Calculations on Au2 Pb5 [#166] with DFT (PBEsol) yield a single-crystal elastic constant C33 of 62.16 GPa, a single-crystal elastic constant C44 of 16.44 GPa, a Poisson's ratio (Hill) of 0.431, a polycrystalline P-wave velocity of 2.380 km/s, a speed of sound (shear waves, polycrystal) of 0.829 km/s and a Debye temperature (elastic) of 91.94 K.

Calculations on 2H-niobium(IV) sulfide (initialized in the trigonal prismatic 2H configuration) with rVV10 yield a single-crystal elastic constant C33 of 52.21 GPa, a single-crystal elastic constant C44 of 4.54 GPa, an energy relative to the P63/mmc phase of 0.39 meV per atom and a Poisson's ratio (Hill) of 0.325.

Calculations on C1 Cd1 Cs1 F1 O3 [#187] with DFT (PBEsol) yield a single-crystal elastic constant C33 of 85.93 GPa, a single-crystal elastic constant C44 of 15.76 GPa, a Poisson's ratio (Hill) of 0.357, a polycrystalline P-wave velocity of 4.164 km/s, a speed of sound (shear waves, polycrystal) of 1.964 km/s and a Debye temperature (elastic) of 263.5 K.

With DFT (r2SCAN), we obtain for F6 Ni1 Tl2 [#164] (with the lattice vectors of PdTl2F6) a single-crystal elastic constant C33 of 29.98 GPa, a single-crystal elastic constant C44 of 4.71 GPa, a Poisson's ratio (Hill) of 0.352, a polycrystalline P-wave velocity of 1.991 km/s, a speed of sound (shear waves, polycrystal) of 0.952 km/s and a Debye temperature (elastic) of 127.2 K.

Calculations on FrKNaBi [P-3m1] (on the lattice of FrKNaSb) with DFT (r2SCAN) yield a single-crystal elastic constant C33 of 14.06 GPa, a single-crystal elastic constant C44 of 8.05 GPa, a Poisson's ratio (Hill) of 0.247, a polycrystalline P-wave velocity of 2.246 km/s, a speed of sound (shear waves, polycrystal) of 1.302 km/s and a Debye temperature (elastic) of 122.2 K.

Calculations on Ba2 Pb1 S3 [#164] with DFT (PBEsol) yield a single-crystal elastic constant C33 of 73.34 GPa, a single-crystal elastic constant C44 of 38.71 GPa, a Poisson's ratio (Hill) of 0.279, a polycrystalline P-wave velocity of 3.989 km/s, a speed of sound (shear waves, polycrystal) of 2.209 km/s and a Debye temperature (elastic) of 236.7 K.

Calculations on Rb3TeO3F3 [R3] (on the lattice of Cs3TeO3F3) with DFT (r2SCAN) yield a single-crystal elastic constant C33 of 16.35 GPa, a single-crystal elastic constant C44 of 11.73 GPa, a Poisson's ratio (Hill) of 0.227, a polycrystalline P-wave velocity of 2.710 km/s, a speed of sound (shear waves, polycrystal) of 1.610 km/s and a Debye temperature (elastic) of 190.6 K.

Calculations on Cd1 Mg1 S2 [#115] with hybrid DFT (HSE06) yield a single-crystal elastic constant C33 of 71.65 GPa, a single-crystal elastic constant C44 of 29.51 GPa, a Poisson's ratio (Hill) of 0.352, a polycrystalline P-wave velocity of 4.986 km/s, a speed of sound (shear waves, polycrystal) of 2.383 km/s and a Debye temperature (elastic) of 276.4 K.

Calculations on I6 Mg1 Na1 Sb1 [#149] with DFT (PBEsol) yield a single-crystal elastic constant C33 of 19.25 GPa, a single-crystal elastic constant C44 of 5.08 GPa, a Poisson's ratio (Hill) of 0.316, a polycrystalline P-wave velocity of 2.297 km/s, a speed of sound (shear waves, polycrystal) of 1.192 km/s and a Debye temperature (elastic) of 118.3 K.

With DFT (PBEsol), we obtain for Co4 Ga1 N2 Zn1 [#187] a single-crystal elastic constant C33 of 374.2 GPa, a single-crystal elastic constant C44 of 80.88 GPa, a Poisson's ratio (Hill) of 0.335, a polycrystalline P-wave velocity of 6.037 km/s, a speed of sound (shear waves, polycrystal) of 3.008 km/s and a Debye temperature (elastic) of 467.6 K.

Calculations on rubidium niobate [#160] (with the lattice vectors of KNbO3) with DFT (PBEsol) yield a single-crystal elastic constant C33 of 280.1 GPa, a single-crystal elastic constant C44 of 44.80 GPa, a Poisson's ratio (Hill) of 0.335, a polycrystalline P-wave velocity of 6.318 km/s, a speed of sound (shear waves, polycrystal) of 3.149 km/s and a Debye temperature (elastic) of 449.5 K.

Calculations on YScSe [P4/nmm] (on the lattice of YScTe) with DFT (PBEsol) yield a single-crystal elastic constant C33 of 76.30 GPa, a single-crystal elastic constant C44 of 33.32 GPa, a Poisson's ratio (Hill) of 0.215, a polycrystalline P-wave velocity of 3.943 km/s, a speed of sound (shear waves, polycrystal) of 2.375 km/s and a Debye temperature (elastic) of 270.5 K.

With DFT (PBEsol), we obtain for Co1 Mn3 [#194] (at a pressure of 2 GPa) a single-crystal elastic constant C33 of 626.4 GPa, a single-crystal elastic constant C44 of 168.6 GPa, a Poisson's ratio (Hill) of 0.270, a polycrystalline P-wave velocity of 7.704 km/s, a speed of sound (shear waves, polycrystal) of 4.327 km/s and a Debye temperature (elastic) of 663.5 K.

With DFT (r2SCAN), we obtain for Ca1 Cl6 Rb1 Sb1 [#149] a single-crystal elastic constant C33 of 12.11 GPa, a single-crystal elastic constant C44 of 6.97 GPa, a Poisson's ratio (Hill) of 0.337, a polycrystalline P-wave velocity of 2.901 km/s, a speed of sound (shear waves, polycrystal) of 1.439 km/s and a Debye temperature (elastic) of 148.6 K.

Calculations on Mo4 S1 Se9 Ti1 [#156] with r2SCAN+rVV10 yield a single-crystal elastic constant C33 of 40.88 GPa, a single-crystal elastic constant C44 of 14.47 GPa and a Poisson's ratio (Hill) of 0.225.

With DFT (r2SCAN), we obtain for Sc1 Zn4 Zr1 [#186] (with the lattice vectors of ScAgZn4) a single-crystal elastic constant C33 of 182.5 GPa, a single-crystal elastic constant C44 of 68.59 GPa, a Poisson's ratio (Hill) of 0.274, a polycrystalline P-wave velocity of 5.494 km/s, a speed of sound (shear waves, polycrystal) of 3.066 km/s and a Debye temperature (elastic) of 405.4 K.

With DFT (r2SCAN), we obtain for Cu5PtNi2 [I4/mmm] a single-crystal elastic constant C33 of 228.8 GPa, a single-crystal elastic constant C44 of 106.4 GPa, a Poisson's ratio (Hill) of 0.348, a polycrystalline P-wave velocity of 4.994 km/s, a speed of sound (shear waves, polycrystal) of 2.408 km/s and a Debye temperature (elastic) of 355.1 K.

With DFT (PBEsol), we obtain for Al1 Au2 In1 O4 [#166] (with the lattice vectors of Au2AlGaO4) a single-crystal elastic constant C33 of 604.7 GPa, a single-crystal elastic constant C44 of 6.50 GPa and a Poisson's ratio (Hill) of 0.424.

Calculations on Hf3 Ir2 Ru4 Ti3 [#123] with DFT (PBEsol) yield a single-crystal elastic constant C33 of 371.4 GPa, a single-crystal elastic constant C44 of 89.22 GPa, a Poisson's ratio (Hill) of 0.327, a polycrystalline P-wave velocity of 5.095 km/s, a speed of sound (shear waves, polycrystal) of 2.582 km/s and a Debye temperature (elastic) of 345.2 K.

With DFT (r2SCAN), we obtain for silver gallium disulfide [#156] (with the lattice vectors of AgAlS2) a single-crystal elastic constant C33 of 202.7 GPa, a single-crystal elastic constant C44 of 13.82 GPa, a Poisson's ratio (Hill) of 0.369, a polycrystalline P-wave velocity of 4.830 km/s, a speed of sound (shear waves, polycrystal) of 2.197 km/s and a Debye temperature (elastic) of 279.6 K. Measurements on unstrained AgGaS2 (I-42d) find a Poisson's ratio of 0.37 and a Debye temperature of 255 K.

With DFT (r2SCAN), we obtain for In2 Ir1 Mg4 Ni1 [#187] a single-crystal elastic constant C33 of 120.4 GPa, a single-crystal elastic constant C44 of 26.09 GPa, a Poisson's ratio (Hill) of 0.331, a polycrystalline P-wave velocity of 4.417 km/s, a speed of sound (shear waves, polycrystal) of 2.218 km/s and a Debye temperature (elastic) of 278.1 K.

Calculations on Ag1 C1 Ni2 Ru1 [#123] with hybrid DFT (HSE06) yield a single-crystal elastic constant C33 of 529.8 GPa, a single-crystal elastic constant C44 of 76.97 GPa, a Poisson's ratio (Hill) of 0.320, a polycrystalline P-wave velocity of 5.960 km/s, a speed of sound (shear waves, polycrystal) of 3.064 km/s and a Debye temperature (elastic) of 450.0 K.

With DFT (PBEsol), we obtain for Al1 Ni1 O3 [#161] a single-crystal elastic constant C33 of 385.3 GPa, a single-crystal elastic constant C44 of 113.0 GPa, a maximum site-projected spin moment of 0.732 μ_B, a Poisson's ratio (Hill) of 0.295, a polycrystalline P-wave velocity of 8.743 km/s and a speed of sound (shear waves, polycrystal) of 4.713 km/s.

With DFT (PBEsol), we obtain for Ba1 Pd1 Sr3 [#107] a single-crystal elastic constant C33 of 21.72 GPa, a single-crystal elastic constant C44 of 9.53 GPa, a Poisson's ratio (Hill) of 0.229, a polycrystalline P-wave velocity of 2.804 km/s, a speed of sound (shear waves, polycrystal) of 1.663 km/s and a Debye temperature (elastic) of 154.3 K.